DFT results

crystal	symmetry	system	theory	remark	result	experiment
Cs₃ZnF₆	P1̄	-	PET-MAD-S 1.6 (machine-learned potential)	doubtful	Voigt–Reuss–Hill shear modulus 9.95 GPa; Hill-averaged Young's modulus 27.31 GPa; Poisson's ratio (Voigt–Reuss–Hill average) 0.372; speed of sound (longitudinal, polycrystalline) 3.221 km/s; S-wave velocity of the polycrystalline material 1.456 km/s; Θ_D (elastic) 178.8 K	-
GaY₂BP₄	Pm	-	PET-OMat-S (machine-learned potential)	-	lowest q = 0 optical phonon frequency ν_opt (minus sign if imaginary) 40.57 cm⁻¹	-
HfZrAsP	R3m	-	MS-B86bl	-	calculated energy band gap 0.00 eV	-
Ca3S2Se	Immm	-	evGW0@r2SCAN	-	calculated energy band gap 4.23 eV	-
BaCaScTaO₆	F4̄3m	-	r²SCAN	-	V/N 13.4 Å³ per atom	-
Ba2HgAuAs2	P-6m2	-	PBEsol	-	V/N 27.8 Å³ per atom	-
InGa₂AlP₄	I4̄2m	-	TM	-	formation enthalpy -0.35 eV/atom	-
CuBiS2	R-3m	-	SCAN+rVV10	-	V/N 26.7 Å³ per atom	CuBiS2 (Pnma): volume 21.85 Å³/atom (diffraction)
CdSe	P3121	-	PET-MAD-S 1.6 (machine-learned potential)	-	V/N 25.5 Å³ per atom	CdSe (P63mc): volume 28.05 Å³/atom (diffraction)
TlSe-type InGaTe₂	-	(110) biaxial strain, ε = +2%	PBEsol	-	calculated energy band gap 0.00 eV	-
CuHg₂AlSe₄	I4̄2m	-	HSE06	-	V/N 25.5 Å³ per atom	-
Ti₃Co₂Cu	P3̄m1	-	PBEsol	-	lowest q = 0 optical phonon frequency ν_opt (minus sign if imaginary) 64.74 cm⁻¹	-
InAsO4	I41/a	-	PET-OMAD-S (machine-learned potential)	-	elastic constant C44 35.78 GPa; Poisson's ratio (Voigt–Reuss–Hill average) 0.350; speed of sound (longitudinal, polycrystalline) 5.857 km/s; S-wave velocity of the polycrystalline material 2.811 km/s; Θ_D (elastic) 422.5 K	-
CaSn5Te6	C2/m	-	PBEsol	-	V/N 31.4 Å³ per atom	-
InAl2P3	Pmn21	-	PET-OMAD-S (machine-learned potential)	-	Voigt–Reuss–Hill shear modulus 37.42 GPa; Hill-averaged Young's modulus 96.50 GPa; Poisson's ratio (Voigt–Reuss–Hill average) 0.289; hardness (Vickers, empirical estimate) 5.651 GPa; speed of sound (longitudinal, polycrystalline) 6.187 km/s; S-wave velocity of the polycrystalline material 3.369 km/s	-
spinel cadmium aluminum oxide	-	applied [110]–[001] shear of +4.5%	HSE06	-	calculated energy band gap 4.26 eV	-